{"compound": "Ag2CdVTe4", "space_group": "I-42m", "system": "-0.5% uniaxial strain along [001]", "method": "r2SCAN meta-GGA", "remark": "without LO-TO splitting", "top zone-centre optical mode [1/cm]": 262}
{"compound": "MgAg2Cu", "space_group": "I4/mmm", "system": "+2.4% biaxial strain in the (110) plane, other dimensions held", "method": "r2SCAN meta-GGA", "remark": "without LO-TO splitting", "top zone-centre optical mode [1/cm]": 240}
{"compound": "Zr3Se2", "space_group": "I4/mmm", "method": "rVV10", "remark": "without LO-TO splitting", "top zone-centre optical mode [1/cm]": 233}
{"compound": "Mo2TiSi3", "space_group": "Amm2", "system": "+1.5% uniaxial strain along [010], other dimensions held", "method": "r2SCAN meta-GGA", "remark": "without LO-TO splitting", "top zone-centre optical mode [1/cm]": 394}
{"compound": "Li₂SiN₂", "space_group": "I4/mmm, tetragonal", "method": "PET-OMat-S (machine-learned potential)", "remark": "without LO-TO splitting", "top zone-centre optical mode [1/cm]": 1236}
{"compound": "Ti3Mg2", "space_group": "R-3m", "system": "-1.6% biaxial strain in the (0001) plane", "method": "DFT (PBEsol)", "remark": "without LO-TO splitting", "top zone-centre optical mode [1/cm]": 311}
{"compound": "Al₃P₂Sb", "space_group": "P-4m2, tetragonal", "method": "DFT (PBEsol)", "remark": "without LO-TO splitting", "top zone-centre optical mode [1/cm]": 435}
{"compound": "CsKPdO₂ (cesium potassium palladium oxide)", "space_group": "C2/m, monoclinic", "method": "HSE06 hybrid DFT", "remark": "without LO-TO splitting", "top zone-centre optical mode [1/cm]": 535}
{"compound": "ordered PbSi₁.₅Ge₂.₅", "space_group": "R3m, rhombohedral", "method": "PET-OMAD-S (machine-learned potential)", "remark": "without LO-TO splitting", "top zone-centre optical mode [1/cm]": 367}
{"compound": "Hg₂AsI₂", "space_group": "P-1, triclinic", "system": "at 8 GPa", "method": "r2SCAN+D3(BJ)", "remark": "without LO-TO splitting", "top zone-centre optical mode [1/cm]": 267}
{"compound": "Rb2La2SSe3", "space_group": "P3m1", "system": "on the lattice of Cs2La2SSe3", "method": "r2SCAN meta-GGA", "remark": "without LO-TO splitting", "top zone-centre optical mode [1/cm]": 226}
{"compound": "BiAuOSe", "space_group": "P4/nmm, tetragonal", "system": "on the lattice of AgBiOSe", "method": "rVV10", "remark": "without LO-TO splitting", "top zone-centre optical mode [1/cm]": 376}
{"compound": "Tl₂Se (thallium selenide)", "space_group": "P-3m1, trigonal", "method": "DFT (PBEsol)", "remark": "without LO-TO splitting", "top zone-centre optical mode [1/cm]": 100}
{"compound": "Nb3Mo2WB6", "space_group": "C2", "method": "MACE-MPA-0 (machine-learned potential)", "remark": "without LO-TO splitting", "top zone-centre optical mode [1/cm]": 644}
{"compound": "MnGaGe (manganese gallium germanide)", "space_group": "P4/nmm, tetragonal", "system": "+1.5% shear strain between [110] and [001]", "method": "PET-OMat-S (machine-learned potential)", "remark": "without LO-TO splitting", "top zone-centre optical mode [1/cm]": 261}
{"compound": "Ba2SrSO6", "space_group": "Fm-3m", "method": "r2SCAN+D3(BJ)-ATM", "remark": "without LO-TO splitting", "top zone-centre optical mode [1/cm]": 753}
{"compound": "CO₂", "space_group": "R-3c, rhombohedral", "system": "at 2 GPa", "method": "r2SCAN+D3(BJ)", "remark": "without LO-TO splitting", "top zone-centre optical mode [1/cm]": 2421, "expt.": "CO2 (alpha-CO2 (cubic), Pa-3): highest zone-centre phonon 2344 cm⁻¹ (film, 65 K, infrared transmission spectroscopy)"}
{"compound": "VFe", "space_group": "Pm-3m", "method": "r2SCAN meta-GGA", "remark": "doubtful; without LO-TO splitting", "top zone-centre optical mode [1/cm]": 198}
{"compound": "HfV2N", "space_group": "P4/nmm", "method": "DFT (PBEsol)", "remark": "without LO-TO splitting", "top zone-centre optical mode [1/cm]": 544}
{"compound": "MgAu2ZnAl", "space_group": "P3m1", "method": "r2SCAN meta-GGA", "remark": "without LO-TO splitting", "top zone-centre optical mode [1/cm]": 306}
{"compound": "Ta₃Pd₂ intermetallic", "space_group": "I4/mmm, tetragonal", "system": "+2% biaxial strain in the (001) plane", "method": "r2SCAN meta-GGA", "remark": "without LO-TO splitting", "top zone-centre optical mode [1/cm]": 179}
{"compound": "Ta₂PtCu₃ intermetallic", "space_group": "R-3m, rhombohedral", "method": "r2SCAN meta-GGA", "remark": "without LO-TO splitting", "top zone-centre optical mode [1/cm]": 347}
{"compound": "Zr₃Se₄Te₂", "space_group": "P-3m1, trigonal", "method": "r2SCAN+D3(BJ)", "remark": "without LO-TO splitting", "top zone-centre optical mode [1/cm]": 254}
{"compound": "SnCdSeTe", "space_group": "Pmn21", "system": "on the lattice of SnGeSeTe", "method": "r2SCAN+rVV10", "remark": "without LO-TO splitting", "top zone-centre optical mode [1/cm]": 206}
{"compound": "Ba2LaNbO6", "space_group": "C2/m", "system": "-2% uniaxial strain along [100]", "method": "DFT (PBEsol)", "remark": "without LO-TO splitting", "top zone-centre optical mode [1/cm]": 756}
{"compound": "K₂TlCl₃ (potassium thallium chloride)", "space_group": "Immm, orthorhombic", "system": "+1% biaxial strain in the (100) plane", "method": "HSE06 hybrid DFT", "remark": "without LO-TO splitting", "top zone-centre optical mode [1/cm]": 134}
{"compound": "CaRuCu₂ intermetallic", "space_group": "R3m, rhombohedral", "method": "DFT (PBEsol)", "remark": "without LO-TO splitting", "top zone-centre optical mode [1/cm]": 263}
{"compound": "WPtAu intermetallic", "space_group": "P4/nmm, tetragonal", "method": "HISS", "remark": "without LO-TO splitting", "top zone-centre optical mode [1/cm]": 235}
{"compound": "ZrTa₃Nb₄ intermetallic", "space_group": "P4/mmm, tetragonal", "method": "PET-OMat-S (machine-learned potential)", "remark": "without LO-TO splitting", "top zone-centre optical mode [1/cm]": 186}
{"compound": "CdHg5S2Se4", "space_group": "P1", "system": "-1% biaxial strain in the (001) plane", "method": "Stillinger-Weber (force field)", "remark": "without LO-TO splitting", "top zone-centre optical mode [1/cm]": 348}
{"compound": "CuMn₂InTe₄ (copper manganese indium telluride)", "space_group": "I-42m, tetragonal", "method": "HSE06 hybrid DFT", "remark": "without LO-TO splitting", "top zone-centre optical mode [1/cm]": 191}
{"compound": "In₂GaAl₃Sb₆ (indium gallium aluminum antimonide)", "space_group": "P3m1, trigonal", "method": "PET-OMat-S (machine-learned potential)", "remark": "without LO-TO splitting", "top zone-centre optical mode [1/cm]": 307}